First-principles data

LiVTe2 (P63/mmc) by BEEF-vdW => calculated lowest direct band-gap energy E_dir 0.463 eV
ordered AlP₀.₂As₀.₄Sb₀.₄ (Imm2, #44) by r²SCAN => calculated lowest direct band-gap energy E_dir 1.300 eV
Sc2YAl2N5 (R3m), +3% biaxial strain in the (0001) plane, other dimensions held by HSE06 => calculated lowest direct band-gap energy E_dir 2.436 eV, ΔE vs. the undeformed cell 31.30 meV atom⁻¹, average in-plane stress (σxx + σyy)/2 (tensile > 0) 14.70 GPa
Ga3BP4 (R3m) by DD-r²SCANH => calculated lowest direct band-gap energy E_dir 1.574 eV
BaZnOTe (P6₃mc, #186) by PBEsol => calculated lowest direct band-gap energy E_dir 2.001 eV
ordered Cd₀.₂Mg₀.₆Zn₀.₂S₀.₄Te₀.₆ (Cm, #8) by r²SCAN => calculated lowest direct band-gap energy E_dir 1.810 eV
SiS₂ (Pna2₁, #33), +0.75% biaxial strain in the (001) plane by HISS => calculated lowest direct band-gap energy E_dir 4.932 eV, ΔE vs. the undeformed cell 0.553 meV atom⁻¹, average in-plane stress (σxx + σyy)/2 (tensile > 0) 0.531 GPa
CsNCO (R3m, #160) by LAK => calculated lowest direct band-gap energy E_dir 4.502 eV
Lu₂HfO₅ (C2/c, #15) by HSE06 => calculated lowest direct band-gap energy E_dir 6.272 eV
ordered In₀.₆Al₀.₄P₀.₄As₀.₆ (Imm2, #44) by LAK => calculated lowest direct band-gap energy E_dir 1.629 eV
B₂PSb (R3m, #160), +4.5% biaxial strain in the (0001) plane, other dimensions held by WC+SOC => calculated lowest direct band-gap energy E_dir 0.734 eV
Ba₅Nb₄O₁₅ (P3̄m1, #164) by N12-SX => calculated lowest direct band-gap energy E_dir 4.315 eV; vs measured: smallest direct gap 3.9 eV (powder, diffuse reflectance)
Bi3S3O2 (I4/mmm) by DSH => calculated lowest direct band-gap energy E_dir 0.806 eV
Be2ZnSe3 (Cc), +2.4% biaxial strain in the (001) plane by HSE06 => calculated lowest direct band-gap energy E_dir 3.703 eV
Ba4Y3LuO10 (Cm), -2% biaxial strain in the (010) plane by DSH+SOC => calculated lowest direct band-gap energy E_dir 5.463 eV
ordered In₀.₆₂₅Al₀.₃₇₅P (Cm, #8) by HSE06 => calculated lowest direct band-gap energy E_dir 2.176 eV